Simulation summary

compound	symmetry	system	method	result	experiment
CaBeMn3O8	R-3m	(01-12) surface	DFT-r2SCAN	surface energy 0.82 J/m^2	-
barium lanthanum molybdenum oxide Ba3LaMo3O12	R3c, #161	-	r²SCAN+U	mean atomic volume 20.2 Å^3/atom	-
zirconium chromium silicide ZrCrSi	P-62m, #189	non-spin-polarized	DFT-r2SCAN	bulk modulus 174 GPa	-
chromium sulfide Cr5S6	C2/m, #12	-	DFT-r2SCAN	mean atomic volume 16.9 Å^3/atom	Cr5S6 (P-31c): volume 16.21 Å³/atom (diffraction)
chromium tin sulfide Cr3SnS3	Cm, #8	-	DFT-r2SCAN	formation energy per atom -0.63 eV/atom	-
platinum tungsten selenide PtWSe3	P312, #149	-	r²SCAN+rVV10	computed bandgap 0.00 eV	-
yttrium niobium sulfide Y2NbS5	Pnnm, #58	-	r²SCAN+rVV10	formation energy per atom -1.88 eV/atom	-
cesium silver iodide CsAgI2	I4/mcm, #140	(112) facet	DFT-r2SCAN	surface energy 0.10 J/m^2	-
LuMoO4F	P21/c, #14	-	DFT-HSE06	computed bandgap 5.40 eV	-
vanadium nitride VN	I4/mmm, #139	-	DFT-r2SCAN	computed bandgap 0.00 eV	VN (NaCl type, Fm-3m): band gap 0 eV (a metal, no gap)
strontium iron silicide SrFe2Si2	I4/mmm, #139	-	DFT-r2SCAN	maximum local moment m_max 2.46 μB; magnetic polarization J 0.00 T; absolute spin polarisation at the Fermi level 0.00 %; E(lowest non-FM order) − E(FM) -45.3 meV per magnetic atom	-
ordered In0.25Ga0.75N	I-42m, #121	light: 520, lifetime: 1, gap: HSE06, bands: semilocal	HSE06, with r²SCAN's spin-orbit correction	computed band-gap energy (Eg) in the PV cell 2.15 eV	In0.25Ga0.75N (alloy, P63mc): band gap 2.55 eV (film, 105 nm, 295 K, optical transmission)
Ga8PbAs6Te	F-43m, #216	-	HSE06 with spin-orbit coupling	HSE06+SOC band gap 0.00 eV; E_inv (HSE06, negative for inverted bands) -0.42 eV	-
copper cobalt indium oxide CuCoInO4	P2/m, #10	-	r²SCAN+U	calculated density 6.22 g/cm3; E_hull (compound itself excluded from the hull) 80 meV/atom	-
cobalt manganese sulfide CoMn2S3	Cm, #8	-	r²SCAN+rVV10	mean atomic volume 19.9 Å^3/atom	-
Ge2S5	C2, #5	non-spin-polarized	r²SCAN+rVV10	mean atomic volume 23.3 Å^3/atom	-